First-principles data

HSE06 run on CsCl-type cesium iodide(110) surface, 13.2 Å film finished: ionisation energy = 5.6 eV [experimental value: CsI (Pm-3m): ionisation energy = 6.4 eV (photoemission threshold)]
r²SCAN run on VW2N3 (Amm2), neutral N vacancy (next to 4 V and 2 W), 30-atom cell, from the pure elements finished: defect formation enthalpy ΔHf = 1.9 eV
r²SCAN run on auric oxide(010) surface (Fdd2), 9.6 Å film finished: calculated energy gap = 0.4 eV
PBE run on Pt₂Pd₃(001) surface (Immm), 20.9 Å film finished: workfunction = 4.9 eV
PBE+D3(BJ) run on Bi₂Sb₂SeTe₅ (Cm) finished: lowest zone-center optical phonon frequency (negative if imaginary) = 33.91 cm-1
PBEsol run on Cd₂HgS₂Se (P3m1), substitutional Mn impurity at the Cd site (next to 3 S and 1 Se), 1 in 8 finished: total spin moment ms of the cell = 4.928 μB, maximum spin magnetic moment on a single atom = 4.170 μB
PET-OMAD-S (machine-learned potential) run on ordered Hf₀.₅Zr₀.₅O₂(100) surface (I4̄m2), 4.0 Å film finished: surface energy = 0.9 J/m2
LDA run on Sn₃S₄Se₂ (P3̄m1), substitutional Nb impurity at the Sn site (next to 6 S), 1 in 12 (remark: doubtful: it includes the strain energy of another functional's geometry) finished: substitution energy = -1.3 eV
r²SCAN run on Y₂LaScSi₄O₁₄ (C2) (remark: doubtful: it includes the strain energy of another functional's geometry) finished: E_mix (ref. YScSi₂O₇ and YLaSi₂O₇, both C2) = 22.65 meV atom⁻¹
r²SCAN run on HfVO₄, (010) thin film, about 13 Å thick ({110} on the underlying tetragonal axes), with Se for the outermost O finished: total magnetic moment per atom = 0.2 μB per atom
SCAN run on YSc₃Al₃N₇ (R3m), substitutional Si impurity at the N site (site 6 of 7), 14.3% Si finished: calculated E_gap (HOMO-LUMO) = 0.000 eV
rev-vdW-DF2 run on WTiMo₂Te₈ (Pmm2) finished: lattice parameter along the a axis = 3.569 Å, length of lattice vector b = 13.81 Å, c-axis lattice parameter = 6.216 Å
PW91 run on ordered Mg₀.₈Cd₀.₂S(100) surface (I4̄m2), 6.0 Å film (remark: doubtful: it includes the strain energy of another functional's geometry) finished: surface energy = 0.6 J/m2
PBE0 run on ordered Mg₀.₅Zn₀.₅O (Pm) finished: calculated energy gap = 4.1 eV [experimental value: Mg0.5Zn0.5O (alloy, P63mc): band gap = 4.5 eV (film)]
PET-MAD-S 1.6 (machine-learned potential) run on Ni₂In₃ (P3̄m1), substitutional Sn impurity at the In site (6-fold site), 1 in 18 finished: substitution energy = 0.2 eV
r²SCAN run on ordered Sn₀.₇₅Ge₀.₂₅(112̄0) surface (P3m1), 6.8 Å film, hydrogen-capped finished: CBM depth below vacuum = 3.4 eV